Task: estimate the r²SCAN+D4, at 0 K, by one route result for TiO(OH)2 (Ima2).
Answer: spontaneous polarization 53.8 μC/cm²

Q: What does a learned potential, Reuss's bound at 300 K, on a structure that the potential relaxed and DFT didn't give for VAlB$_4$ (Immm)?
A: The MLFF Reuss bound on the bulk modulus at T = 300 K is 215.1 GPa.

Q: What does HSE06 give for double perovskite barium yttrium tantalate (Fm$\bar{3}$m)?
A: The calculated band gap E$_g$ is 4.98 eV.
In experiments on it, the band gap is 4.6 eV (powder, diffuse reflectance).

Q: What does r²SCAN+rVV10 give for Li$_2$MgSnTe$_4$ (I$\bar{4}$)?
A: The volume per atom is 32.5 A^3/atom.